D019 WIr3 in P63/mmc, (10-10) surface, 4.8 Å film
functional: HSE
calculated electronic band gap: 0.0 eV

V8Mo in I4/mmm, (100) surface, 17.9 Å film
functional: HISS
calculated electronic band gap: 0.0 eV

Rb2In2SeS3 in Pm
functional: HSE
calculated electronic band gap: 2.4 eV

GeTeSe in P2$_{1}$/c
functional: HSE06+D3(BJ)
calculated electronic band gap: 0.9 eV

SrAgBi (0 0 1) surface in P4/nmm, slab thickness = 7.5 Å
functional: HSE03
remark: doubtful: the gap is so narrow that the bands may be crossed or inverted
calculated electronic band gap: 0.0 eV

Ca$_{2}$SnTe$_{3}$ (11-20) surface in P-3m1, slab thickness = 13.4 Å
functional: HSE
calculated electronic band gap: 1.7 eV

Zr$_{2}$Ge, (100)-oriented slab, thickness: approx. 8 Å
functional: HSEsol
calculated electronic band gap: 0.0 eV

PbCl2F in I4/mmm
functional: GLLB-SC
calculated electronic band gap: 1.7 eV

Fe$_{5}$Pd$_{7}$ (1 0 0) surface in C2/m, slab thickness = 6.6 Å
functional: DFT-LDA
calculated electronic band gap: 0.0 eV

SrNiGa3 in I4mm, (100) surface, 4.3 Å film
functional: r²SCAN
calculated electronic band gap: 0.0 eV

AlB$_{2}$As$_{3}$ (1 0 0) surface in I-4m2, slab thickness = 3.5 Å
functional: HSE
calculated electronic band gap: 1.4 eV

W2IrRh in I4/mmm, (100) surface, 7.7 Å film
functional: HSEsol
calculated electronic band gap: 0.0 eV

Sr2TaO4 in I4/mmm, (100) surface, 6.0 Å film
functional: GGA-PBEsol
calculated electronic band gap: 0.0 eV

RhPtAl2 in P4/mmm
functional: PBEsol+DMFT
calculated electronic band gap: 0.0 eV

copper(II) hexafluorosilicate in P-1
functional: r²SCAN
calculated electronic band gap: 1.1 eV

FrNa$_{2}$Cu$_{3}$P$_{2}$ in R-3m
functional: sX-LDA
calculated electronic band gap: 1.5 eV

TaPd$_{6}$Cu$_{5}$, (010)-oriented slab, ~12 Å thick ({110} of the parent tetragonal lattice), outermost Cu replaced by Ni
functional: r²SCAN
calculated electronic band gap: 0.0 eV

MgCdS2 in Cm
functional: r²SCAN
calculated electronic band gap: 2.6 eV

SrSn$_{2}$Te$_{3}$ (0 1 0) surface in C2/m, slab thickness = 20.5 Å
functional: HSE
calculated electronic band gap: 0.4 eV

BaSiGe in P2/c
functional: HSE
calculated electronic band gap: 0.0 eV

TiMoAlC (11-20) surface in P6$_{3}$mc, slab thickness = 6.0 Å
functional: GGA-PBEsol
calculated electronic band gap: 0.0 eV

BaSr$_{2}$Cu (11-20) surface in R-3m, slab thickness = 10.9 Å
functional: r2SCAN+SOC
calculated electronic band gap: 0.0 eV

Ti6Ge2Pt in P-62m
functional: HSE
calculated electronic band gap: 0.0 eV

γ-SrRh$_{2}$As$_{2}$ (1 0 1) surface, slab thickness = 7.6 Å
functional: HSE
calculated electronic band gap: 0.0 eV

tantalum phosphide in I4$_{1}$md
functional: DFT-LDA
calculated electronic band gap: 0.0 eV
experiment: band gap 0 eV (metallic, no gap)

SnLa2PbO6 in R3
functional: r²SCAN
calculated electronic band gap: 3.1 eV

WCo$_{3}$ (1 0 0) surface in Pmmn, slab thickness = 6.1 Å
functional: GGA-PBEsol
calculated electronic band gap: 0.0 eV

KNaCdPbS$_{4}$ in C2
functional: HSE
calculated electronic band gap: 2.3 eV

Ir$_{2}$Si in Pnma
functional: vdW-DF3-opt2
calculated electronic band gap: 0.0 eV

Zr$_{4}$NbPd$_{3}$, (110)-oriented slab, thickness ≈ 7 Å, Pt substituted for the outermost Pd
functional: HSE
calculated electronic band gap: 0.0 eV

Ni$_{4}$CuSn (1 1 0) surface in C2/m, slab thickness = 13.0 Å
functional: GGA-PBEsol
calculated electronic band gap: 0.0 eV

In$_{2}$SnMoO$_{8}$ in Cmmm
functional: HSE
calculated electronic band gap: 2.2 eV